1. Ti3SiC2 in P63/mmc: r2SCAN meta-GGA cell parameter a 3.067 Å, unit-cell parameter c 17.680 Å; vs observed: a = 3.07, c = 17.67 Å
2. Nb5Ga3 in I4/mcm, no. 140: AM05 cell parameter a 10.234 Å, unit-cell parameter c 5.013 Å; vs observed: a = 10.306, c = 5.07 Å (W5Si3 type)
3. Fe2P-type Pt2Ge: rev-vdW-DF2 cell parameter a 6.802 Å, unit-cell parameter c 3.504 Å; vs observed: a = 6.68, c = 3.53 Å (Fe2P type)
4. beta-NaFeO2-type LiGaS2: BLYP cell parameter a 6.701 Å, cell length b 8.011 Å, unit-cell parameter c 6.402 Å; vs observed: a = 6.513, b = 7.863, c = 6.218 Å (orthorhombic Pna21, single crystal, X-ray diffraction, on the paper's own axes)
5. CeRh3 in Pm-3m, no. 221: vdW-DF3-opt2 cell parameter a 4.031 Å; vs observed: a = 4.02 Å (Cu3Au type)
6. spinel CdCr2Se4 in Fd-3m: AM05 cell parameter a 10.701 Å; vs observed: a = 10.721 Å (spinel)
7. Ni2VGa in Fm-3m, no. 225: HSE06 hybrid DFT cell parameter a 5.830 Å; vs observed: a = 5.806 Å (diffraction)
8. cubic BAs in F-43m: r2SCAN0 cell parameter a 4.760 Å; vs observed: a = 4.777 Å
9. K2Si4O9 in P6_3/m, no. 176: HSE06 hybrid DFT cell parameter a 6.634 Å, unit-cell parameter c 9.534 Å; vs observed: a = 6.612, c = 9.51 Å (diffraction)
10. tetragonal U3Si: r2SCAN meta-GGA cell parameter a 5.971 Å, unit-cell parameter c 8.553 Å; vs observed: a = 6.029, c = 8.696 Å (tI16)
11. cubic Laves phase LaRh2: BEEF-vdW cell parameter a 7.745 Å; vs observed: a = 7.646 Å (C15, X-ray diffraction)
12. rhombohedral perovskite CsGeCl3: PBE0 cell parameter a 7.806 Å, unit-cell parameter c 9.658 Å